Calculated properties

Measurements on GaInS3 (P61) at ambient pressure find a band gap of 2.73 eV (imaging spectroscopic ellipsometry). When GaInS3 (space group P6_1) (pressurized to 1.5 GPa) is calculated with DFT-HSE06, the calculated smallest direct gap is 3.340 eV.

We ran DFT-PBEsol on Mn2Mg2S3Se (space group R-3m) (remark: not the ground state) and found that its energy of formation is -0.9 eV/atom.

When GaMnGe (space group P4/nmm) (spin polarization neglected) is calculated with r2SCAN-L (remark: doubtful: it includes the strain energy of another functional's geometry), the energy relative to the ferromagnetic start is 440.5 meV per Mn atom.

We ran PET-MAD-S 1.6 (machine-learned potential) on Al2NbZr3N2 (space group P3m1) and found that its volume is 16 Å³/atom.

We ran TASK on Ga3Co4Cr (space group P4/mmm) (pressurized to 8 GPa) and found that its density of states within about 0.2 eV of the Fermi level is 0.500 states/eV per atom, its spin polarisation near the Fermi level is 55.45 % and its largest spin moment on one atom is 2.083 μB.

We ran DFT-PBEsol on CaFeOTe (space group Cmcm) and found that its energy of formation is -1.4 eV/atom.

We ran DFT-PBEsol on CsGeSbI6 (space group P312) and found that its shear modulus (Hill average) is 3.39 GPa, its Young's modulus (Hill average) is 9.14 GPa, its elastic constant C11 is 17.51 GPa, its elastic constant C12 is 8.99 GPa and its elastic constant C13 is 8.02 GPa.

We ran DFT-PBEsol on Ir6AgRh (space group P4/mmm) (remark: without LO-TO splitting) and found that its top optical phonon is 228 cm-1.

We ran GLLB-SC on Au2Cs4AsP (space group Amm2) (ε_[100] = -2.4%, uniaxial) (remark: doubtful) and found that its mean electron mass is 0.47 m_e.

We ran HSE06+D3(BJ) on C10H6Br2AgI4N2 (space group P-1) (remark: doubtful: a missing or small moment may come from starting with too little spin, or none) and found that its calculated band gap is 0.0 eV.

We ran DFT-PBEsol on Nb2SC MAX phase and found that its volume is 13 Å³/atom.

We ran DFT-PBEsol on Mg2Zn2SiGeO8 (space group Cm) and found that its mean electron mass is 0.33 m_e.